Calculated properties

[r2SCAN meta-GGA] BaCaTi2O6 in Amm2, +3% (010) biaxial strain: hole conductivity effective mass (directional harmonic mean) = 1.425 m0, total energy per atom referenced to zero strain = 18.64 meV per atom, mean in-plane stress (negative in compression) = 7.859 GPa
[HSE06+D3] carbon diselenide in P4_2/mnm, under an applied pressure of 2 GPa (remark: doubtful): hole conductivity effective mass (directional harmonic mean) = 0.604 m0
[SCAN] cubic cesium lead bromide, under uniaxial strain of +0.5% in the [110] direction: hole conductivity effective mass (directional harmonic mean) = 0.165 m0, total energy per atom referenced to zero strain = 0.036 meV per atom, σ (uniaxial, tension positive) = 0.073 GPa [measured: unstrained CsPbBr3 (Pnma): hole mass 0.24 m_e (single crystal, angle-resolved photoelectron spectroscopy)]
[vdW-DF-cx] K2ZnCl2Br2 in I4/mmm, on the lattice of K2CdCl2Br2: hole conductivity effective mass (directional harmonic mean) = 2.056 m0
[r2SCAN meta-GGA] CdHg3Zn4S8 in P3m1: hole conductivity effective mass (directional harmonic mean) = 0.397 m0, G_Hill = 22.07 GPa, Young's modulus (Voigt–Reuss–Hill average) = 59.59 GPa, C11 = 92.14 GPa, C12 = 50.72 GPa
[DFT (PBEsol)] SrPtH4 in Immm, +2.25% shear strain between [001] and [100]: hole conductivity effective mass (directional harmonic mean) = 0.422 m0, total energy per atom referenced to zero strain = 0.275 meV per atom, shear component of the stress tensor = 0.332 GPa
[DFT (PBEsol)] Pb2AlNbO6 in Fm-3m: hole conductivity effective mass (directional harmonic mean) = 0.421 m0, G_Hill = 95.70 GPa, Young's modulus (Voigt–Reuss–Hill average) = 245.0 GPa, C11 = 292.0 GPa, C12 = 132.4 GPa
[WC] Fr2TeCl6 in Fm-3m: hole conductivity effective mass (directional harmonic mean) = 2.946 m0
[MS2] WMo3S2Te6 in Imm2, (010) in-plane biaxial strain of +1.5%, no out-of-plane cell relaxation: hole conductivity effective mass (directional harmonic mean) = 1.315 m0
[DFT (PBEsol)] Ba2Al3InO8 in P3 (remark: doubtful): hole conductivity effective mass (directional harmonic mean) = 2.815 m0
[r2SCAN+D3(BJ)] C25H23NSe in C2: hole conductivity effective mass (directional harmonic mean) = 3.596 m0
[r2SCAN meta-GGA] ordered AlP0.875As0.125 in Fmm2: hole conductivity effective mass (directional harmonic mean) = 0.354 m0